Calculated properties

1. InAlO3 (R3, #146): PBE formation energy -2.16 eV/atom
2. 2H-carborundum (P63mc, #186), +2.4% biaxial strain in the (10-10) plane: RPBE (remark: without LO-TO splitting) highest zone-center phonon frequency 760 cm-1; vs measured: unstrained SiC (3C (zinc blende), F-43m): highest zone-centre phonon = 797.5 cm⁻¹ (292 K, FTIR reflectance)
3. lithium iridate (Li2IrO3) (C2/m, #12): PET-OMat-S (machine-learned potential) lowest optical phonon at the zone centre (negative if imaginary) -150.8 cm⁻¹
4. Cr2MoO9 (Cmmm, #65): PBE formation energy -1.46 eV/atom
5. ScCd4 (I4/m, #87): PBE (remark: doubtful: it includes the strain energy of another functional's geometry) formation energy -0.08 eV/atom
6. NaLaZr2O6 (Cmmm, #65): MACE-MPA-0 (machine-learned potential) (remark: without LO-TO splitting) highest zone-center phonon frequency 737 cm-1
7. TiHfCN (P4/mmm, #123): PBE lowest optical phonon at the zone centre (negative if imaginary) 218.3 cm⁻¹
8. PtAgCuCo (Pmmm, #47): PBE density 12.35 g/cm³, mean distance to the nearest neighbour 2.641 Å, lattice constant a 3.433 Å, lattice constant b 4.014 Å, lattice constant c 4.151 Å, mean distance from the Co site to its 12 nearest neighbours 2.740 Å
9. GeCSi4N8 (R3m): PET-OMAD-S (machine-learned potential) volume 8.5 Å³/atom
10. MgCd2O3 (P3m1, #156): PBEsol formation energy -1.51 eV/atom
11. TiCoNiSi6 (P3m1, #156): PBEsol lattice constant a 3.661 Å, lattice constant c 10.74 Å, density 4.447 g/cm³, mean distance to the nearest neighbour 2.315 Å, shortest distance from Ti to its first shell of neighbours 2.585 Å, longest distance from Ti to its first shell of neighbours 2.833 Å
12. zircon-type scandium(III) phosphate, +1% biaxial strain in the (001) plane: PET-OMat-S (machine-learned potential) volume 11.0 Å³/atom; vs measured: unstrained ScPO4 (I41/amd): volume = 10.50 Å³/atom (diffraction)
13. ZrMoN2 (P-3m1, #164), +1% biaxial strain in the (0001) plane: PBE volume 11.3 Å³/atom
14. MoFeAl6 (C2/m, #12), +2.4% biaxial strain in the (100) plane: MACE-MPA-0 (machine-learned potential) volume 14.5 Å³/atom
15. Pd3Bi2Se2 (C2/m, #12), +1% biaxial strain in the (010) plane: PBEsol volume 21.5 Å³/atom
16. Sn2SSe (P4/mmm, #123): PBE lattice constant a 4.211 Å, lattice constant c 5.959 Å, density 5.476 g/cm³, mean distance to the nearest neighbour 2.977 Å, shortest distance from Sn to its first shell of neighbours 2.977 Å, longest distance from Sn to its first shell of neighbours 2.979 Å